DFT results

When GeSb4Te7 (amorphous) is measured, the optical gap is 0.5 eV (film, optical transmission). At the HSE06@PBE level, hexagonal GeSb4Te7 [P-3m1] (-1% biaxial strain in the (0001) plane) (remark: doubtful: the step to a band edge, which was taken from another method's bands, may not hold here) shows a computed bandgap energy of 0.28 eV. According to HSE06@PBE, In₂Au₂O₃S₃ [C2, #5] (+2% biaxial strain parallel to (100)) has a computed bandgap energy of 0.83 eV. At the PBE+D3(BJ) level, Mo2Re2S5Se3 [Pm] (+4.5% shear strain between [010] and [001]) shows a computed bandgap energy of 0.00 eV. At the WC level, potassium tantalum oxide (K₃TaO₈) [I-42m, #121] (+0.75% biaxial strain parallel to (001)) shows a computed bandgap energy of 3.15 eV. In experiments on InAs0.5Sb0.5 (alloy, zinc blende, F-43m), the band gap is 0.11 eV (film, 5 K, magneto-infrared transmission). According to DFT (LDA), CuPt-ordered InAs₀.₅Sb₀.₅ (under +2.4% shear between [1-100] and [11-20]) has a computed bandgap energy of 0.00 eV. At the HSE06@PBE level, cadmium mercury zinc sulfide (CdHgZn₂S₄) [P3m1, #156] (at a pressure of 8 GPa) shows a computed bandgap energy of 1.82 eV. At the r²SCAN0 level, gallium aluminum antimonide (GaAl₂Sb₃) [Cc, #9] shows a computed bandgap energy of 2.37 eV. According to DFT-PBEsol, Au4Li [R-3m] (-1.5% biaxial strain in the (0001) plane) has a computed bandgap energy of 0.00 eV. When InP0.6As0.4 (alloy, F-43m) is measured, the band gap is 0.93 eV (film, 4 K, photoluminescence). According to AM05, ordered InP₀.₆As₀.₄ [R3m, #160] (remark: doubtful: the gap is so narrow that the bands may be crossed or inverted) has a computed bandgap energy of 0.13 eV. According to LAK, Ga₃NPAs [Cm, #8] (-2% biaxial strain parallel to (001)) has a computed bandgap energy of 0.34 eV. At the GW (G0W0 from PBE) level, ordered Ga₀.₅Al₀.₅N [P3m1, #156] shows a computed bandgap energy of 4.31 eV. At the LAK level, strontium calcium hafnium oxide (SrCaHf₂O₆) [P4/mmm, #123] (at a pressure of 6 GPa) shows a computed bandgap energy of 4.56 eV. According to PBE+D3(BJ), In₃GaSe₃S [P3m1, #156] (-1% biaxial strain parallel to (0001)) has a computed bandgap energy of 0.62 eV. According to DFT (LDA), intermetallic W₂IrPt [Pmm2, #25] (-1.5% biaxial strain parallel to (100)) has a computed bandgap energy of 0.00 eV. At the rSCAN level, SnGe₃SSe₃ [Pm, #6] ([010] axis strained uniaxially by +2.4%) shows a computed bandgap energy of 0.89 eV. According to hybrid DFT (HSE06), H4MnO2Br2 [C2/m] (+2% uniaxial strain along [010]) (remark: not the ground state) has a computed bandgap energy of 4.47 eV. At the B3LYP level, ordered HgS₀.₅Se₀.₅ [P6₃mc, #186] shows a computed bandgap energy of 0.00 eV. In experiments on AlN (P63mc), the band gap is 6.1 eV. According to GW (G0W0 from PBE), aluminum nitride (AlN) [Fm-3m, #225] has a computed bandgap energy of 5.94 eV. According to DFT-PBE, a freestanding sheet of yttrium chloride (YCl₃) has a computed bandgap energy of 4.99 eV. According to HSE06@PBE, a freestanding sheet of tin magnesium oxide (SnMgO₂) (in-plane ε_xx = ε_yy = +1%) (remark: doubtful: the k-points may have missed a band edge, or a crossing of bands) has a computed bandgap energy of 3.07 eV. At the hybrid DFT (HSE06) level, a sheet of InSe (+4.8% biaxial strain in its plane) shows a computed bandgap energy of 1.38 eV. As measured, unstrained SiO2 (amorphous, fused silica) has a band gap of 9.0 eV (298 K). At the DFT-PBEsol level, orthorhombic tridymite (SiO₂) [C222₁, #20] (under +2.25% shear between [001] and [010]) shows a computed bandgap energy of 5.42 eV. At the DFT-PBEsol level, titanium aluminum nitride (TiAl₂N₃) [Cmcm, #63] shows a computed bandgap energy of 0.00 eV. At the hybrid DFT (HSE06) level, La₄O₄SSe [P2/m, #10] shows a computed bandgap energy of 3.77 eV.